Relaxed structures from a DFT study of interstitial C in YOF (R-3m)

They can include metastable forms and reference structures, such as a clean host or a free molecule. Learned potentials proposed many of the starting structures, and made any amorphous part.

A periodic cell (CF44O44Y44, charge -1, atomic moments summing to 0.7 μB), relaxed in r2SCAN with forces of up to 0.20 eV/Å left:
133
Lattice="-1.8981 -1.0959 12.5995 -11.3886 2.1917 -6.2998 3.7962 -10.9587 -6.2998" pbc="T T T"
O -7.59 -8.774 -10.292
O -5.701 -7.669 -8.58
O -7.587 -4.385 -8.579
Y -7.592 -8.775 -8.016
Y -3.824 -8.776 -8.029
Y -5.687 -5.474 -8.024
F -1.953 -9.882 -6.959
F -7.574 -6.568 -6.98
F -3.805 -6.574 -6.97
F -9.49 -3.28 -6.988
F 1.926 -10.022 -6.778
F -7.521 -8.795 -5.643
F -3.791 -8.763 -5.604
F -0.02 -8.776 -5.609
F -9.484 -5.464 -5.631
F -5.666 -5.461 -5.612
F -1.94 -5.448 -5.571
F -7.599 -2.198 -5.616
F -9.498 1.084 -5.608
Y -5.678 -9.867 -4.563
Y -1.893 -9.864 -4.55
Y -7.546 -6.563 -4.579
Y -3.78 -6.562 -4.556
Y 0 -6.573 -4.56
Y -9.493 -3.304 -4.557
Y -5.691 -3.277 -4.556
Y -7.602 -0.009 -4.565
Y 1.902 -9.872 -4.539
O -5.657 -7.675 -4.005
O -1.893 -7.671 -3.997
O 1.903 -7.675 -3.998
O -7.581 -4.373 -4.004
O -3.799 -4.365 -3.983
O -9.496 -1.106 -4.003
O -5.713 -1.102 -4.01
O -5.672 -9.868 -2.291
O -1.894 -9.861 -2.278
O 1.902 -9.865 -2.253
O -7.515 -6.565 -2.29
O -3.776 -6.56 -2.282
O 0.004 -6.57 -2.279
O -9.484 -3.286 -2.287
O -5.694 -3.29 -2.279
O -1.892 -3.261 -2.278
O -11.386 -0.006 -2.277
O -7.603 -0.011 -2.295
O -3.859 -0.047 -2.272
Y -9.357 -7.714 -1.732
Y -5.656 -7.67 -1.734
Y -1.89 -7.662 -1.726
Y 1.904 -7.666 -1.725
Y -7.589 -4.39 -1.726
Y -3.785 -4.362 -1.718
Y -0.004 -4.371 -1.726
Y -9.491 -1.107 -1.73
Y -5.714 -1.116 -1.724
Y -1.893 -1.035 -1.726
F -7.531 -8.787 -0.665
F -3.791 -8.762 -0.685
F 0 -8.762 -0.691
F -5.668 -5.469 -0.668
F -1.895 -5.463 -0.682
F -7.596 -2.2 -0.672
F -3.797 -2.197 -0.663
F 0.01 -2.199 -0.672
F -9.471 1.077 -0.69
F -9.384 -5.431 -0.6
F 0.006 -10.953 0.685
F -9.454 -7.669 0.697
F -5.702 -7.651 0.689
F -1.899 -7.651 0.67
F -7.539 -4.362 0.725
F -3.786 -4.38 0.706
F -0.002 -4.383 0.691
F -9.473 -1.105 0.691
F -5.688 -1.106 0.703
F -1.896 -1.19 0.753
Y -7.601 -8.768 1.745
Y -3.837 -8.754 1.724
Y 0.003 -8.794 1.683
Y -9.477 -5.483 1.738
Y -11.384 -2.196 1.736
Y -7.579 -2.197 1.748
Y -0.006 -2.206 1.745
Y -5.686 -5.469 1.751
Y -1.889 -5.497 1.756
Y -3.781 -2.201 1.752
O -2.041 -9.861 2.194
O 2.047 -9.863 2.197
O -5.726 -9.873 2.293
O -7.58 -6.574 2.31
O -3.799 -6.564 2.306
O 0.004 -6.571 2.275
O -9.482 -3.292 2.297
O -5.677 -3.282 2.321
O -1.894 -3.315 2.329
O -11.359 -0.014 2.286
O -7.578 -0.006 2.299
O -3.794 -0.004 2.312
O 0.001 -10.125 3.647
O -3.867 -8.759 4.009
O -5.692 -5.472 4.028
O -1.895 -5.483 4.029
O -11.384 -2.206 4.005
O -7.587 -2.194 4.018
O -3.787 -2.191 4.031
C 0.002 -8.817 4.058
Y -2.028 -9.901 4.569
Y -3.792 -6.578 4.582
Y 0.007 -6.59 4.576
Y -9.486 -3.295 4.571
Y -5.688 -3.285 4.588
Y -1.892 -3.297 4.588
Y -11.361 -0.024 4.568
Y -7.584 -0.005 4.577
Y -3.792 -0.005 4.582
F -7.59 -4.378 5.624
F -3.793 -4.379 5.63
F 0.006 -4.386 5.63
F -9.503 -1.12 5.604
F -5.691 -1.092 5.628
F -1.89 -1.099 5.632
F -2.001 -7.629 5.704
F -7.658 -0.027 6.949
F 0.002 -6.585 6.996
F -5.69 -3.281 6.998
F -1.895 -3.287 7.003
Y -3.797 -4.359 8.059
Y -5.709 -1.072 8.061
Y -1.876 -1.075 8.057
O -1.9 -5.476 8.599
O -3.795 -2.163 8.605
O -1.826 -1.147 10.318

A periodic cell (CF44O44Y44, charge -4), relaxed in r2SCAN:
133
Lattice="-1.8981 -1.0959 12.5995 -11.3886 2.1917 -6.2998 3.7962 -10.9587 -6.2998" pbc="T T T"
O -7.599 -8.734 -10.299
O -5.695 -7.674 -8.588
O -7.587 -4.394 -8.614
Y -5.707 -5.487 -8.052
Y -7.608 -8.784 -8.043
Y -3.783 -8.767 -8.02
F -7.604 -6.556 -7.011
F -3.819 -6.579 -7.003
F -9.456 -3.292 -6.99
F -1.926 -9.858 -6.944
F -7.59 -8.72 -5.658
F -5.719 -5.492 -5.656
F -0.016 -8.793 -5.604
F -3.788 -8.748 -5.609
F -9.498 -5.456 -5.634
F -1.943 -5.515 -5.649
F -7.572 -2.208 -5.62
F -9.294 1.209 -5.504
Y -5.682 -9.853 -4.552
Y 1.892 -9.872 -4.556
Y -7.607 -6.586 -4.586
Y -3.805 -6.566 -4.566
Y -9.494 -3.285 -4.573
Y -5.688 -3.295 -4.581
Y -7.597 -0.001 -4.557
Y -1.91 -9.857 -4.53
Y -0.002 -6.595 -4.542
O -3.842 -4.413 -4.059
O -1.924 -7.676 -4.004
O 1.916 -7.676 -4.018
O -5.707 -7.648 -4.023
O -7.588 -4.393 -4.027
O -9.458 -1.113 -3.998
O -5.707 -1.116 -4.011
O -2.045 -3.374 -2.374
O 1.877 -9.855 -2.285
O -5.619 -9.817 -2.291
O -1.93 -9.841 -2.251
O -0.007 -6.656 -2.29
O -7.584 -6.566 -2.312
O -3.81 -6.591 -2.298
O -9.475 -3.295 -2.296
O -5.705 -3.297 -2.311
O -7.583 0.004 -2.278
O -3.872 0.038 -2.277
O -11.382 0.003 -2.194
Y -7.585 -4.388 -1.758
Y -3.81 -4.398 -1.753
Y -9.482 -7.666 -1.744
Y -5.706 -7.698 -1.741
Y -1.891 -7.641 -1.724
Y 1.874 -7.647 -1.744
Y 0.002 -4.156 -1.661
Y -1.697 -1.214 -1.651
Y -9.502 -1.09 -1.742
Y -5.667 -1.099 -1.736
F -0.008 -8.767 -0.659
F -7.588 -8.729 -0.67
F -9.457 -5.467 -0.695
F -5.709 -5.498 -0.682
F -1.936 -5.49 -0.67
F -7.565 -2.214 -0.695
F -3.836 -2.23 -0.669
F -9.458 1.116 -0.685
F -3.789 -8.739 -0.628
C 0.004 -2.194 -0.627
F -9.435 -1.11 0.647
F -0.025 -10.917 0.679
F -9.481 -7.65 0.691
F -5.687 -7.67 0.706
F -1.887 -7.659 0.706
F -7.558 -4.399 0.662
F -3.826 -4.413 0.698
F -5.692 -1.092 0.691
F 0.003 -4.607 0.79
F -2.101 -0.988 0.792
Y 0.002 -2.195 1.546
Y -7.596 -8.778 1.735
Y -9.493 -5.471 1.721
Y -5.689 -5.483 1.737
Y -1.882 -5.479 1.736
Y -7.599 -2.196 1.725
Y -3.796 -2.185 1.733
Y -3.784 -8.762 1.767
Y 0.011 -8.777 1.75
Y -11.459 -2.15 1.753
O 1.9 -9.82 2.248
O -9.438 -3.31 2.239
O -11.281 0.062 2.175
O -1.898 -9.838 2.307
O -7.584 -6.571 2.285
O -3.797 -6.579 2.309
O 0.009 -6.625 2.348
O -5.698 -3.299 2.291
O -1.933 -3.305 2.278
O -7.576 -0.014 2.293
O -5.644 -9.831 2.356
O -3.857 0.024 2.357
O -11.241 -2.27 3.918
O 0 -8.781 4.032
O -5.697 -5.488 4.005
O -1.89 -5.486 4.015
O -7.573 -2.19 4.002
O -3.807 -2.185 4.013
O -3.772 -8.757 4.055
Y -9.478 -3.291 4.542
Y -1.877 -3.272 4.525
Y -1.878 -9.897 4.587
Y -3.785 -6.57 4.585
Y 0.01 -6.587 4.581
Y -5.691 -3.287 4.569
Y -11.585 -0.116 4.644
Y -7.627 0.01 4.577
Y -3.817 0.016 4.594
F 0.011 -10.935 5.641
F -1.884 -7.67 5.63
F -7.59 -4.411 5.591
F -3.826 -4.401 5.584
F 0.035 -4.428 5.594
F -9.461 -1.119 5.629
F -5.707 -1.096 5.623
F -1.932 -1.054 5.596
F -1.897 -3.292 6.8
F -5.743 -3.309 6.947
F 0.049 -6.611 6.965
F -7.608 0.021 6.998
Y -3.725 -4.342 8.061
Y -1.901 -1.182 8.059
Y -5.712 -1.087 8.064
O -1.898 -5.603 8.476
O -3.908 -2.136 8.486
F -1.899 -3.289 9.19
O -1.896 -0.934 10.226

A periodic cell (CF44O44Y44, charge -3, atomic moments summing to 0.8 μB), relaxed in r2SCAN:
133
Lattice="-1.8981 -1.0959 12.5995 -11.3886 2.1917 -6.2998 3.7962 -10.9587 -6.2998" pbc="T T T"
O -7.594 -8.752 -10.311
O -5.694 -7.679 -8.588
O -7.581 -4.399 -8.604
Y -7.601 -8.784 -8.045
Y -3.783 -8.772 -8.019
Y -5.698 -5.492 -8.042
F -1.913 -9.864 -6.957
F -7.601 -6.569 -7.004
F -3.81 -6.583 -6.994
F -9.462 -3.29 -6.986
F -3.788 -8.758 -5.609
F -0.012 -8.79 -5.6
F -7.589 -8.74 -5.644
F -9.495 -5.461 -5.629
F -5.715 -5.497 -5.643
F -1.927 -5.504 -5.631
F -7.571 -2.206 -5.614
F -9.304 1.198 -5.531
Y -5.681 -9.859 -4.555
Y 1.896 -9.874 -4.559
Y -7.601 -6.585 -4.581
Y -3.801 -6.57 -4.563
Y -9.495 -3.286 -4.573
Y -5.689 -3.294 -4.574
Y -7.592 0.002 -4.56
Y -1.907 -9.863 -4.534
Y 0 -6.596 -4.545
O -5.699 -7.664 -4.015
O -1.913 -7.679 -4
O 1.908 -7.678 -4.01
O -7.591 -4.391 -4.021
O -3.838 -4.412 -4.049
O -9.469 -1.103 -4.012
O -5.698 -1.106 -4.004
O -2.049 -3.378 -2.351
O 1.888 -9.86 -2.285
O -5.66 -9.848 -2.276
O -1.921 -9.849 -2.255
O -7.58 -6.564 -2.305
O -3.809 -6.597 -2.293
O -0.003 -6.614 -2.277
O -9.48 -3.289 -2.295
O -5.706 -3.296 -2.303
O -11.384 0 -2.264
O -7.584 -0.003 -2.281
O -3.825 0.012 -2.264
Y -9.481 -7.651 -1.736
Y -5.705 -7.701 -1.735
Y 1.883 -7.651 -1.738
Y -1.891 -7.648 -1.722
Y -7.587 -4.384 -1.748
Y -3.821 -4.407 -1.741
Y 0.006 -4.232 -1.712
Y -1.763 -1.179 -1.699
Y -9.5 -1.089 -1.747
Y -5.668 -1.101 -1.731
F -0.002 -8.768 -0.668
F -7.589 -8.733 -0.671
F -9.465 -5.461 -0.688
F -5.707 -5.504 -0.679
F -1.925 -5.492 -0.671
F -7.572 -2.204 -0.691
F -3.83 -2.228 -0.668
F -9.472 1.103 -0.686
F -3.79 -8.753 -0.645
C 0.006 -2.194 -0.608
F -0.011 -10.933 0.684
F -9.478 -7.653 0.696
F -5.683 -7.675 0.704
F -1.888 -7.67 0.704
F -7.558 -4.398 0.67
F -3.814 -4.409 0.701
F -9.452 -1.108 0.661
F -5.693 -1.093 0.696
F 0.002 -4.577 0.773
F -2.084 -0.997 0.768
Y 0.004 -2.194 1.579
Y -7.587 -8.78 1.736
Y 0.01 -8.778 1.749
Y -9.486 -5.478 1.728
Y -5.684 -5.484 1.74
Y -1.882 -5.48 1.736
Y -7.593 -2.198 1.729
Y -3.793 -2.185 1.739
Y -3.782 -8.763 1.763
Y -11.435 -2.163 1.771
O -9.439 -3.313 2.25
O -11.292 0.052 2.214
O -1.897 -9.853 2.312
O 1.903 -9.825 2.256
O -7.578 -6.576 2.292
O -3.791 -6.581 2.312
O 0.008 -6.619 2.34
O -5.691 -3.297 2.297
O -1.915 -3.297 2.283
O -7.583 -0.009 2.3
O -5.645 -9.839 2.35
O -3.844 0.022 2.352
O -11.231 -2.276 3.943
O -3.773 -8.762 4.049
O 0.001 -8.771 4.031
O -5.69 -5.489 4.012
O -1.891 -5.48 4.016
O -7.566 -2.196 4.007
O -3.798 -2.19 4.017
Y -1.879 -3.276 4.545
Y -1.877 -9.891 4.588
Y -3.783 -6.572 4.588
Y 0.005 -6.578 4.583
Y -9.46 -3.303 4.554
Y -5.682 -3.291 4.576
Y -11.515 -0.083 4.596
Y -7.618 0.002 4.579
Y -3.807 0.008 4.594
F 0.014 -10.932 5.639
F -1.885 -7.673 5.634
F -7.578 -4.411 5.604
F -3.804 -4.394 5.603
F 0.021 -4.401 5.604
F -9.457 -1.123 5.628
F -5.701 -1.098 5.628
F -1.911 -1.079 5.606
F -1.894 -3.293 6.888
F 0.036 -6.597 6.976
F -5.722 -3.305 6.966
F -7.6 0.016 6.999
Y -3.741 -4.355 8.077
Y -1.897 -1.162 8.077
Y -5.707 -1.091 8.059
O -1.895 -5.59 8.516
O -3.89 -2.143 8.52
F -1.896 -3.294 9.404
O -1.893 -0.933 10.253

A periodic cell (CF22O22Y22, charge -3, atomic moments summing to 0.6 μB), relaxed in r2SCAN with forces of up to 0.33 eV/Å left:
67
Lattice="7.5924 -6.5752 0 -7.5924 -2.1917 6.2998 -1.8981 -7.6711 -6.2998" pbc="T T T"
F 0.03 -8.734 -5.621
Y 3.777 -13.096 -4.551
Y -1.833 -9.798 -4.484
Y 1.836 -9.806 -4.497
O -0.019 -11.007 -3.992
O 3.782 -10.929 -4
O -1.964 -7.595 -4.001
O 0.024 -13.128 -2.262
O 5.635 -9.893 -2.258
O -5.629 -9.823 -2.262
O -3.789 -6.561 -2.258
O -1.96 -9.871 -2.199
O 1.959 -9.876 -2.241
O 0.014 -6.442 -2.242
Y -3.795 -10.972 -1.695
Y 3.806 -10.971 -1.701
Y -0.004 -10.889 -1.736
Y -1.823 -7.663 -1.739
Y 1.832 -7.662 -1.749
Y 5.639 -7.674 -1.714
Y -5.689 -7.647 -1.705
Y 0.006 -4.265 -1.717
F -5.695 -12.071 -0.659
F 1.9 -12.023 -0.652
F -1.864 -5.482 -0.676
F -1.885 -12.028 -0.638
F -7.457 -8.689 -0.568
F -3.789 -8.719 -0.639
F 0.01 -8.732 -0.64
F 3.767 -8.745 -0.638
F 1.911 -5.459 -0.645
F 0.04 -2.321 -0.446
F -3.704 -4.402 0.648
F -1.893 -14.231 0.704
F -3.879 -10.979 0.653
F 0.018 -10.932 0.685
F -5.662 -7.582 0.732
F -1.869 -7.632 0.692
F 1.903 -7.642 0.697
F 5.706 -7.641 0.695
F 0.007 -4.434 0.73
F 3.745 -4.326 0.747
Y -3.804 -8.703 1.731
Y 3.863 -8.734 1.743
Y -1.903 -12.01 1.762
Y -7.598 -8.778 1.793
Y 0.014 -8.789 1.792
Y -1.854 -5.463 1.755
Y 1.886 -5.489 1.756
Y -5.688 -5.428 1.778
O -2.069 -9.867 2.191
O 2.103 -9.859 2.206
O -5.649 -9.792 2.279
O -7.598 -6.532 2.306
O -3.765 -6.527 2.311
O 0.012 -6.518 2.28
O 3.813 -6.55 2.315
O -1.857 -3.268 2.314
O 0.006 -10.171 3.563
O -3.845 -8.738 4.026
O -5.63 -5.521 4.027
O -1.882 -5.469 4.032
C 0.002 -8.798 4.07
Y 0.023 -6.654 4.572
Y -3.775 -6.576 4.587
Y -5.638 -3.293 4.585
F -2.018 -7.593 5.729

A periodic cell (CF22O22Y22, charge -1, net moment 1 μB), relaxed in HSE06 with forces of up to 0.17 eV/Å left:
67
Lattice="7.5924 -6.5752 0 -7.5924 -2.1917 6.2998 -1.8981 -7.6711 -6.2998" pbc="T T T"
F 0.031 -8.739 -5.592
Y 3.793 -13.121 -4.546
Y -1.883 -9.841 -4.527
Y 1.89 -9.841 -4.535
O -0.01 -10.93 -3.96
O 3.783 -10.942 -3.992
O -1.896 -7.645 -3.976
O 1.877 -7.645 -3.987
O 0.014 -13.121 -2.275
O 5.63 -9.886 -2.267
O -5.616 -9.831 -2.273
O 1.894 -9.835 -2.28
O -3.796 -6.556 -2.272
O -0.001 -6.534 -2.277
O -1.883 -9.828 -2.24
Y 3.783 -10.958 -1.715
Y -3.755 -10.943 -1.714
Y 0.007 -10.942 -1.717
Y -5.694 -7.653 -1.718
Y 5.575 -7.692 -1.736
Y -1.893 -7.627 -1.717
Y 1.87 -7.629 -1.726
Y 0.008 -4.302 -1.72
F -5.665 -12.064 -0.675
F 1.896 -12.022 -0.668
F -3.785 -8.721 -0.651
F 0.013 -8.74 -0.673
F 3.752 -8.746 -0.653
F -1.87 -5.47 -0.691
F 1.897 -5.454 -0.666
F -1.876 -12.029 -0.649
F -7.479 -8.689 -0.584
F 0.034 -2.352 -0.455
F -1.894 -14.228 0.714
F -3.854 -10.964 0.668
F 0.015 -10.924 0.71
F -5.663 -7.595 0.738
F -1.863 -7.634 0.69
F 1.888 -7.626 0.698
F 5.699 -7.642 0.688
F -3.72 -4.399 0.664
F 0.013 -4.471 0.768
F 3.74 -4.34 0.752
Y 0.013 -8.776 1.717
Y -3.826 -8.725 1.741
Y -1.905 -12.008 1.78
Y -7.594 -8.722 1.76
Y 3.85 -8.738 1.751
Y -1.861 -5.475 1.768
Y 1.888 -5.473 1.769
Y -5.67 -5.432 1.784
O -2.039 -9.843 2.216
O 2.062 -9.839 2.226
O 0.016 -6.582 2.325
O 3.808 -6.55 2.321
O -7.593 -6.531 2.325
O -3.759 -6.546 2.318
O -1.861 -3.269 2.319
O 0.006 -10.099 3.672
O -3.851 -8.743 4.014
O -5.627 -5.509 4.02
O -1.871 -5.449 4.026
C 0.004 -8.798 4.084
Y -3.766 -6.572 4.578
Y 0.015 -6.569 4.588
Y -5.565 -3.314 4.572
F -1.997 -7.594 5.724

A periodic cell (CF22O22Y22, charge -2), relaxed in HSE06 with forces of up to 0.21 eV/Å left:
67
Lattice="7.5924 -6.5752 0 -7.5924 -2.1917 6.2998 -1.8981 -7.6711 -6.2998" pbc="T T T"
F 0.028 -8.735 -5.562
Y 3.802 -13.116 -4.542
Y -1.885 -9.839 -4.525
Y 1.889 -9.838 -4.532
O -0.014 -10.926 -3.953
O 3.785 -10.939 -3.993
O -1.893 -7.643 -3.961
O 1.879 -7.644 -3.976
O 0.023 -13.127 -2.27
O 5.632 -9.902 -2.257
O -5.62 -9.824 -2.266
O 1.898 -9.841 -2.277
O -3.787 -6.553 -2.267
O 0.008 -6.525 -2.278
O -1.896 -9.833 -2.242
Y -3.773 -10.958 -1.71
Y 3.787 -10.951 -1.712
Y -0.004 -10.95 -1.706
Y -5.693 -7.657 -1.72
Y 5.655 -7.672 -1.735
Y -1.879 -7.631 -1.704
Y 1.881 -7.629 -1.714
Y 0.009 -4.286 -1.728
F -5.693 -12.064 -0.668
F 1.901 -12.022 -0.664
F 0.013 -8.732 -0.712
F -1.854 -5.485 -0.686
F -1.885 -12.02 -0.644
F -7.455 -8.695 -0.582
F -3.784 -8.72 -0.646
F 3.762 -8.741 -0.648
F 1.894 -5.459 -0.645
F 0.057 -2.334 -0.47
F -3.7 -4.405 0.642
F -1.889 -14.237 0.719
F -3.884 -10.974 0.655
F 0.015 -10.928 0.691
F -5.667 -7.593 0.743
F -1.876 -7.64 0.699
F 1.898 -7.63 0.71
F 5.717 -7.644 0.706
F 0.009 -4.42 0.749
F 3.742 -4.328 0.762
Y -1.899 -11.996 1.783
Y 0.015 -8.781 1.797
Y -7.594 -8.719 1.765
Y -3.829 -8.717 1.754
Y 3.852 -8.733 1.758
Y -1.86 -5.47 1.766
Y 1.884 -5.467 1.772
Y -5.678 -5.417 1.798
O -2.092 -9.867 2.204
O 2.109 -9.858 2.213
O -7.596 -6.533 2.317
O -3.765 -6.538 2.315
O 0.016 -6.506 2.282
O 3.818 -6.542 2.319
O -1.861 -3.268 2.322
O 0.006 -10.166 3.547
O -3.847 -8.733 4.027
O -5.632 -5.527 4.026
O -1.885 -5.457 4.026
C 0.001 -8.797 4.056
Y 0.009 -6.67 4.552
Y -3.769 -6.565 4.576
Y -5.652 -3.295 4.579
F -2.017 -7.589 5.732

A periodic cell (CF22O22Y22, charge -3, net moment 1 μB), relaxed in HSE06 with forces of up to 0.19 eV/Å left:
67
Lattice="7.5924 -6.5752 0 -7.5924 -2.1917 6.2998 -1.8981 -7.6711 -6.2998" pbc="T T T"
F 0.204 -8.63 -5.529
Y -1.89 -9.811 -4.704
Y 1.922 -9.811 -4.553
Y 3.798 -13.102 -4.543
O 0.022 -10.91 -4.009
O 3.769 -10.936 -4.017
O -1.898 -7.613 -4.002
O 1.864 -14.164 -3.933
O 1.964 -7.619 -3.945
O -0.005 -13.073 -2.273
O 5.551 -9.904 -2.34
O -5.636 -9.789 -2.257
O -1.887 -9.806 -2.265
O 1.893 -9.819 -2.289
O -3.788 -6.554 -2.28
O 0.023 -6.599 -2.273
Y -0.011 -10.888 -1.755
Y -3.785 -10.896 -1.744
Y 3.777 -10.935 -1.727
Y 5.845 -7.715 -1.684
Y -5.702 -7.637 -1.708
Y -1.862 -7.627 -1.736
Y 1.934 -7.606 -1.707
Y 0.02 -4.181 -1.699
F -5.655 -12.038 -0.674
F -1.905 -11.987 -0.674
F 1.902 -12.028 -0.686
F 3.781 -8.76 -0.656
F -7.58 -8.688 -0.668
F -3.763 -8.71 -0.651
F 0.038 -8.743 -0.658
F -1.891 -5.439 -0.695
F 1.903 -5.428 -0.667
C 0.015 -2.151 -0.591
F 0.019 -10.936 0.615
F -1.901 -14.179 0.707
F -3.805 -10.927 0.687
F -5.663 -7.636 0.695
F -1.838 -7.608 0.667
F 1.92 -7.591 0.701
F -3.78 -4.382 0.687
F 3.8 -4.369 0.694
F 5.517 -7.502 0.77
F 0.006 -4.502 0.778
Y -1.87 -5.444 1.735
Y -1.829 -11.988 1.802
Y -7.567 -8.75 1.783
Y 0.018 -8.787 1.817
Y -3.782 -8.711 1.776
Y 3.823 -8.699 1.78
Y -5.721 -5.407 1.805
Y 1.884 -5.434 1.755
O -1.963 -9.771 2.241
O 2.005 -9.769 2.252
O -7.57 -6.639 2.257
O -3.736 -6.551 2.275
O 0.018 -6.543 2.319
O -1.892 -3.244 2.297
F 0.017 -10.926 3.13
O 0.018 -8.575 3.988
O -5.52 -5.525 3.96
O -1.87 -5.414 3.998
O -3.783 -8.715 4.053
Y -3.737 -6.562 4.563
Y 0.013 -6.508 4.58
Y -5.812 -3.336 4.619
F -1.856 -7.587 5.641

A periodic cell (CF22O22Y22, charge -4), relaxed in HSE06:
67
Lattice="7.5924 -6.5752 0 -7.5924 -2.1917 6.2998 -1.8981 -7.6711 -6.2998" pbc="T T T"
F 0.212 -8.623 -5.507
Y -1.889 -9.82 -4.738
Y 1.924 -9.813 -4.551
Y 3.805 -13.101 -4.532
O 0.033 -10.92 -4.008
O 3.771 -10.934 -4.019
O -1.906 -7.614 -3.988
O 1.863 -14.146 -3.925
O 1.971 -7.628 -3.947
O 5.559 -9.894 -2.353
O -0.01 -13.076 -2.261
O -5.59 -9.758 -2.261
O 1.9 -9.822 -2.288
O 0.028 -6.641 -2.273
O -3.782 -6.546 -2.274
O -1.882 -9.812 -2.182
Y -0.009 -10.888 -1.764
Y -3.782 -10.896 -1.738
Y 3.791 -10.926 -1.73
Y -5.697 -7.636 -1.703
Y -1.857 -7.633 -1.731
Y 1.939 -7.6 -1.708
Y 5.906 -7.747 -1.636
Y 0.014 -4.111 -1.64
F -5.664 -12.037 -0.673
F -1.926 -12.032 -0.665
F 1.925 -12.03 -0.691
F 3.781 -8.757 -0.655
F -7.584 -8.69 -0.666
F -1.89 -5.434 -0.701
F 1.901 -5.414 -0.652
F -3.767 -8.686 -0.626
F 0.068 -8.733 -0.636
C 0.008 -2.154 -0.612
F 0.015 -10.956 0.529
F -1.91 -14.206 0.712
F -3.819 -10.932 0.674
F -5.671 -7.638 0.696
F -1.825 -7.587 0.665
F 1.936 -7.568 0.704
F -3.762 -4.378 0.677
F 3.806 -4.365 0.692
F 5.505 -7.491 0.792
F 0.002 -4.54 0.802
Y -1.873 -5.445 1.745
Y -1.81 -11.976 1.793
Y -7.572 -8.754 1.804
Y 0.018 -8.803 1.809
Y -3.789 -8.703 1.787
Y 3.831 -8.699 1.801
Y -5.744 -5.396 1.8
Y 1.883 -5.438 1.765
O -1.98 -9.761 2.207
O 2.02 -9.759 2.223
O -7.577 -6.654 2.242
O 0.021 -6.551 2.333
O -3.742 -6.538 2.268
O -1.89 -3.259 2.308
F 0.016 -10.916 2.912
O -3.82 -8.684 4.045
O 0.012 -8.584 3.977
O -5.539 -5.52 3.951
O -1.877 -5.424 4.002
Y -3.754 -6.557 4.557
Y 0.008 -6.522 4.58
Y -5.888 -3.373 4.675
F -1.863 -7.589 5.643

A periodic cell (CF22O22Y22, charge -1, net moment 1 μB), relaxed in DD-RSH-CAM with forces of up to 0.32 eV/Å left:
67
Lattice="7.5924 -6.5752 0 -7.5924 -2.1917 6.2998 -1.8981 -7.6711 -6.2998" pbc="T T T"
F 0.032 -8.742 -5.594
Y 3.79 -13.122 -4.545
Y -1.883 -9.84 -4.527
Y 1.89 -9.841 -4.535
O -0.013 -10.929 -3.961
O 3.781 -10.943 -3.992
O -1.896 -7.644 -3.978
O 1.878 -7.644 -3.987
O 0.013 -13.115 -2.276
O 5.631 -9.888 -2.271
O -5.619 -9.832 -2.274
O 1.895 -9.836 -2.282
O -3.796 -6.556 -2.272
O 0 -6.538 -2.279
O -1.885 -9.829 -2.242
Y 3.783 -10.959 -1.717
Y -3.759 -10.938 -1.716
Y 0.009 -10.936 -1.721
Y -5.693 -7.654 -1.719
Y 5.57 -7.699 -1.739
Y -1.892 -7.627 -1.719
Y 1.87 -7.63 -1.727
Y 0.007 -4.309 -1.721
F -5.667 -12.066 -0.679
F -1.875 -12.019 -0.65
F 1.895 -12.021 -0.672
F -3.784 -8.72 -0.652
F 0.015 -8.74 -0.674
F 3.754 -8.747 -0.655
F -1.87 -5.473 -0.694
F 1.898 -5.457 -0.668
F -7.47 -8.676 -0.577
F 0.032 -2.368 -0.45
F -1.893 -14.227 0.715
F -3.857 -10.967 0.665
F 0.016 -10.921 0.714
F -5.657 -7.595 0.743
F -1.86 -7.635 0.689
F 1.885 -7.627 0.699
F 5.695 -7.644 0.688
F -3.718 -4.401 0.661
F 0.013 -4.477 0.773
F 3.736 -4.337 0.757
Y 0.013 -8.779 1.717
Y -3.824 -8.726 1.741
Y -1.909 -12.012 1.779
Y -7.593 -8.723 1.761
Y 3.849 -8.739 1.751
Y -1.862 -5.477 1.766
Y 1.889 -5.474 1.767
Y -5.665 -5.438 1.782
O -2.04 -9.849 2.216
O 2.063 -9.846 2.226
O 0.016 -6.578 2.329
O 3.807 -6.552 2.322
O -7.593 -6.528 2.325
O -3.755 -6.549 2.32
O -1.86 -3.269 2.318
O 0.007 -10.083 3.684
O -3.85 -8.744 4.014
O -5.628 -5.512 4.016
O -1.869 -5.444 4.025
C 0.005 -8.788 4.095
Y -3.765 -6.573 4.577
Y 0.016 -6.546 4.59
Y -5.56 -3.322 4.568
F -2.007 -7.584 5.731
